First-principles data

When ordered Cd<sub>0.5</sub>Zn<sub>0.5</sub>O [I-42d] is calculated with r2SCAN+rVV10, the shear modulus is 24 GPa and the Young's modulus is 67 GPa.
We ran DFT (r2SCAN) on B6 Li1 Sc1 Ti1 [P6mm] and found that its shear modulus is 128 GPa and its Young's modulus is 298 GPa.
When Ge1 La1 Mn1 O5 [Pbam] is calculated with r2SCAN+U, the shear modulus is 65 GPa and the Young's modulus is 172 GPa.
We ran DFT (r2SCAN) on Ag1 Ge1 Sb1 Se3 [P2<sub>1</sub>/c] and found that its shear modulus is 8 GPa and its Young's modulus is 19 GPa.
When As2 Sn1 Te4 [R-3m] is calculated with r2SCAN+rVV10, the shear modulus is 25 GPa and the Young's modulus is 60 GPa.
We ran DFT (r2SCAN) on AgZnScTe3 [R3m] and found that its shear modulus is 20 GPa and its Young's modulus is 52 GPa.
When rutile-type ZrO<sub>2</sub> [P4<sub>2</sub>/mnm] is calculated with DFT (r2SCAN), the shear modulus is 99 GPa and the Young's modulus is 257 GPa. In experiments on ZrO2 (baddeleyite, P21/c), the shear modulus is 97 GPa. In experiments on ZrO2 (phase not stated), the Young's modulus is 210 GPa (ceramic).
When O6 Ru1 Ti1 Y1 [C2/m] is calculated with DFT (r2SCAN), the shear modulus is 72 GPa and the Young's modulus is 188 GPa.
When Mg1 Ni3 O6 [Cmmm] is calculated with DFT (r2SCAN), the shear modulus is 100 GPa and the Young's modulus is 260 GPa.
We ran DFT (r2SCAN) on O9 P2 Sb2 Tl2 [P2<sub>1</sub>/c] and found that its shear modulus is 13 GPa and its Young's modulus is 30 GPa.
When Al4 C4 Hf1 [P-3m1] is calculated with DFT (r2SCAN), the shear modulus is 142 GPa and the Young's modulus is 340 GPa.
We ran DFT-PBEsol on PrCu2Al3 [P6/mmm] and found that its shear modulus is 66 GPa and its Young's modulus is 164 GPa.
When rock-salt SnTe [Fm-3m] is calculated with r2SCAN+rVV10, the shear modulus is 32 GPa and the Young's modulus is 78 GPa. Measurements on it find a shear modulus of 20.8 GPa (isotropic average of measured elastic constants) and a Young's modulus of 51.2 GPa (ultrasonic pulse echo).
We ran r2SCAN+rVV10 on ordered Mg<sub>0.5</sub>Cd<sub>1.5</sub>GeTe<sub>1.5</sub>Se<sub>1.5</sub> [R3m] and found that its shear modulus is 17 GPa and its Young's modulus is 46 GPa.
We ran DFT (r2SCAN) on LiNbCoGa [F-43m] and found that its shear modulus is 97 GPa and its Young's modulus is 243 GPa.
We ran DFT (r2SCAN) on NbMo2Al [P4122] and found that its shear modulus is 110 GPa and its Young's modulus is 281 GPa.
When Ga1 Ge1 P1 [P3m1] is calculated with DFT (r2SCAN), the shear modulus is 56 GPa and the Young's modulus is 137 GPa.
We ran r2SCAN+U+rVV10 on spinel ZnCo<sub>2</sub>O<sub>4</sub> and found that its shear modulus is 93 GPa and its Young's modulus is 246 GPa.
When Cu3 I1 K2 O2 [R-3m] is calculated with DFT (r2SCAN), the shear modulus is 4 GPa and the Young's modulus is 12 GPa.
We ran DFT (r2SCAN) on C4 Si19 [I-43m] and found that its shear modulus is 71 GPa and its Young's modulus is 176 GPa.
We ran DFT (LDA) on Co1 Ni2 Sb3 [R-3c] and found that its shear modulus is 68 GPa and its Young's modulus is 176 GPa.
We ran r2SCAN+rVV10 on Ag2SeO3 [P21/c] and found that its shear modulus is 9 GPa and its Young's modulus is 26 GPa.
We ran DFT (r2SCAN) on C4 N1 Ti4 V1 [I4/m] and found that its shear modulus is 200 GPa and its Young's modulus is 480 GPa.
We ran DFT (r2SCAN) on Bi1 O3 Sc1 [R-3] and found that its shear modulus is 48 GPa and its Young's modulus is 126 GPa.